Calculated properties

When MnCsSb (P4/nmm) is measured, the ordered moment is 4.31 μB (for Mn, at 10 K, by neutron diffraction). MnCsSb (P4/nmm) was studied in hybrid DFT (HSE06), where its calculated widest gap near the Fermi level equals 1.434 eV, its calculated gap between filled and empty levels equals 1.434 eV and its largest spin moment on one atom equals 4.310 μB.